Formula & Space group & Case & Method & Theoretical band gap [eV] & expt. \\
\hline
PbPtSe4 & - & sheet, on the lattice of SnPtSe4 & DFT-HSE06 & 0.46 & - \\
Cd$_2$ZnS$_3$ & I$\bar{4}$m2, No. 119 & (001)-plane biaxial strain: +1.5% & DFT-r2SCAN & 1.72 & - \\
1T-TiSe$_2$ & P$\bar{3}$m1, No. 164 & (0001)-plane biaxial strain: +0.5% & DFT-r2SCAN & 0.00 & unstrained TiSe2 (1T, normal state (1x1x1), P-3m1): band gap 0.07 eV (300 K, earlier equilibrium experiments) \\
ZrNiCu & P$\bar{6}$2m, No. 189 & +1.5% [1$\bar{1}$00] uniaxial strain & PW91 & 0.00 & - \\